When LaScZr2P4 in P2/m, No. 10 (superlattice with a 1 + 1 repeat) is calculated with r²SCAN, the formation energy from the elements is -1.59 eV atom⁻¹.
We ran HSEsol on ST12 Ge and found that its median energy of optical transitions is 2.741 eV.
We ran r²SCAN on TaNbCr3Co in P2/c (2 + 2 superlattice) and found that its net spin moment is 0.48 μ_B/atom.
We ran HSE06 on IrGe in Pnma, No. 62 and found that its N(E) within ~0.4 eV of E_F is 0.380 states/eV per atom.
When Ta2WMn in P4/mmm, No. 123 is calculated with SevenNet-0 (machine-learned potential), the elastic constant C44 is 25.81 GPa, the polycrystalline Poisson's ratio ν (Hill average) is 0.428, the longitudinal acoustic velocity (polycrystalline average) is 4.203 km s⁻¹, the transverse acoustic velocity v_T in polycrystalline form is 1.486 km s⁻¹ and the elastic Debye temperature θ_D is 200.8 K.
We ran GGA-PBEsol on full-Heusler FeCo2Al and found that its N(E) within ~0.4 eV of E_F is 0.480 states/eV per atom, its degree of spin polarisation around E_F is -10.49 % and its maximum site-projected spin moment is 2.683 Bohr magnetons. Experiment gives CoFe0.5Al0.5 (Pm-3m) an ordered moment of 2.68 μB (film, 10 nm, for Fe, 300 K, XMCD sum rules).
We ran r²SCAN-L on CdHgSn2Se2 in Pmma, No. 51 (superlattice with a 2 + 2 repeat) (remark: doubtful: it includes the strain energy of another functional's geometry) and found that its formation energy from the elements is -0.24 eV atom⁻¹.
When Zr2Co2Ni in Immm, No. 71 is calculated with BLYP (remark: doubtful: it includes the strain energy of another functional's geometry), the formation energy from the elements is -0.34 eV atom⁻¹.
When Ta2NbW3 in R-3m, No. 166 is calculated with HSE06, the calculated bandgap energy is 0.00 eV.
We ran r²SCAN on Hf2Ga in I4/mcm, No. 140 (remark: doubtful: two programs disagree under PBEsol) and found that its calculated density is 12.13 g/cm³.
When Hf2ZrGeN4O2 in P4mm, No. 99 (superlattice with a 1 + 1 repeat) is calculated with LDA, the N(E) within ~0.4 eV of E_F is 0.065 states/eV per atom.
We ran LDA on VGeO2 in R-3m, No. 166 and found that its N(E) within ~0.4 eV of E_F is 0.720 states/eV per atom.
We ran GGA-PBEsol on MoCoRhGa in P4/nmm, No. 129 (superlattice with a 1 + 1 repeat) and found that its calculated density is 10.38 g/cm³, its average nearest-neighbor distance is 2.559 Å, its lattice parameter a is 3.868 Å, its unit cell dimension c is 7.003 Å, its average distance from Rh to its 12 nearest neighbors is 2.707 Å and its average distance from Co to its 12 nearest neighbors is 2.597 Å.
When AgInSe2 in Pmn21 is calculated with WC, the N(E) within ~0.4 eV of E_F is 0.099 states/eV per atom.
We ran PET-MAD-S 1.6 (machine-learned potential) on Nb5Cu in Cmmm, No. 65 and found that its formation energy from the elements is 0.07 eV atom⁻¹.
We ran r²SCAN on SnSiO4 in Cmmm, No. 65 and found that its calculated bandgap energy is 2.99 eV.
When Mo2IrCo in I4/mmm, No. 139 is calculated with N12, the volume is 13.7 Å3/atom.
We ran PET-MAD-S 1.6 (machine-learned potential) on L12 Pt3Ga and found that its volume is 14.9 Å3/atom. Experimentally, Pt3Ga (P4/mbm) has a volume of 14.76 Å³/atom (diffraction).
We ran MS-PBEl on Nb5Mn in Cmmm, No. 65 (remark: doubtful: it includes the strain energy of another functional's geometry) and found that its formation energy from the elements is 0.01 eV atom⁻¹.
When a sheet of CrSCl is calculated with HISS (remark: doubtful), the E_vac − E_CBM is 4.64 eV.
When ZnCd5SeSTe4 in P3m1, No. 156 (superlattice with a 2 + 2 repeat) is calculated with GGA-PBEsol, the formation energy from the elements is -0.43 eV atom⁻¹.
We ran HSEsol on MgAs2 in I4_122, No. 98 and found that its calculated bandgap energy is 1.44 eV.
We ran vdW-DF3-opt1 on Mo3W3Si2 in R32, No. 155 (superlattice with a 1 + 1 repeat) and found that its volume is 14.7 Å3/atom.
We ran PBEsol+DMFT on NbSnAs in P4/nmm and found that its maximum long-time d-shell magnetic moment in the paramagnetic phase is 0.099 Bohr magnetons, its largest instantaneous d-shell magnetic moment is 1.734 Bohr magnetons and its mass enhancement m*/m is 1.090.
When Ta2Cr3Co in R-3m, No. 166 is calculated with GGA-PBEsol, the N(E) within ~0.4 eV of E_F is 1.294 states/eV per atom, the degree of spin polarisation around E_F is -0.44 % and the maximum site-projected spin moment is 0.351 Bohr magnetons.
When HfAuIn in F-43m is calculated with GGA-PBEsol, the birefringence (n_e − n_o) is 0.000.
When Pd2AgZn in P4/mmm, No. 123 is calculated with r²SCAN, the volume is 15.0 Å3/atom.
When K2AlInSb2 in P2/m, No. 10 (superlattice with a 2 + 2 repeat) is calculated with WC, the calculated bandgap energy is 0.24 eV.
We ran r²SCAN+rVV10 on NbTaGa in P63/mmc and found that its N(E) within ~0.4 eV of E_F is 0.684 states/eV per atom.
When Rh2AlGa in R-3m, No. 166 (superlattice with a 2 + 2 repeat) is calculated with LDA, the N(E) within ~0.4 eV of E_F is 0.421 states/eV per atom.
When InGa3PNAs2 in Pm, No. 6 (superlattice with a 2 + 2 repeat) is calculated with HSE06 (remark: doubtful: it includes the strain energy of another functional's geometry), the formation energy from the elements is -0.24 eV atom⁻¹.
We ran r²SCAN on Y2SiGe in C2/m, No. 12 (superlattice with a 4 + 4 repeat) and found that its N(E) within ~0.4 eV of E_F is 0.471 states/eV per atom.